Calculated properties

Compound  Symmetry  Method  Volume [Å³/atom]  observed
magnesium lead iodide (MgPb3I8)  P2/m  PBE+D3(BJ)  39.8  -
zirconium titanium nickel silicide (ZrTiNiSi3)  Amm2  PET-OMat-S (machine-learned potential)  15.1  -
CoNiGeSi  Pmm2  DFT-PBEsol  11.8  -
HfZrCN  R3m  PET-OMAD-S (machine-learned potential)  12.0  -
intermetallic CoRhCu2Al8  P422  PET-OMat-S (machine-learned potential)  14.8  -
α-quartz silicon(IV) oxide  P3121  DFT-PBE  13.4  volume = 12.54 Å³/atom (diffraction)
Li2ClF  P4/mmm  DFT-PBEsol  12.9  -
nickel indium antimonide (Ni3In2Sb2)  C2/m  PET-OMat-S (machine-learned potential)  18.2  -
Sn2SiGeO8  Imm2  MACE-MPA-0+D3(BJ) (machine-learned potential)  10.5  -
ordered Al0.5Ga0.5As  P3m1  DFT-PBE  23.6  -
In4Ga2AsP2Sb3  P1  DFT (LDA)  27.5  -
luzonite-type In0.25Ga0.75As  -  DFT-r2SCAN  24.1  -
ordered W0.5Mo0.5O3  Pmn21  r2SCAN+rVV10  12.3  -
Ta5Sb2As2  C2/m  PET-OMAD-S (machine-learned potential)  19.1  -
matlockite-type BaFCl  -  DFT-PBE  23.5  volume = 23.56 Å³/atom (diffraction)
zinc-blende cadmium(II) telluride  F-43m  bond-order (force field)  34.1  volume = 34.01 Å³/atom (diffraction)
Sn5SiGe6  P31m  DFT-r2SCAN  27.3  -
ordered PbS0.5Se0.5  R-3m  PET-OMAD-S (machine-learned potential)  27.1  -
Si5C3  P-43m  DFT (LDA)  12.4  -
CsCuZrN2  P-4m2  DFT-PBE  20.5  -
Cs2SnBr2I4  Imm2  DFT-PBE  46.0  -
ordered SnS1.5Se0.5  P1  r2SCAN+D3(BJ)  28.2  -
chromium tantalum niobium selenide (Cr2TaNbSe8)  Pm  rev-vdW-DF2  21.5  -
In3AlGa2P3As3  P31m  DFT-r2SCAN  24.2  -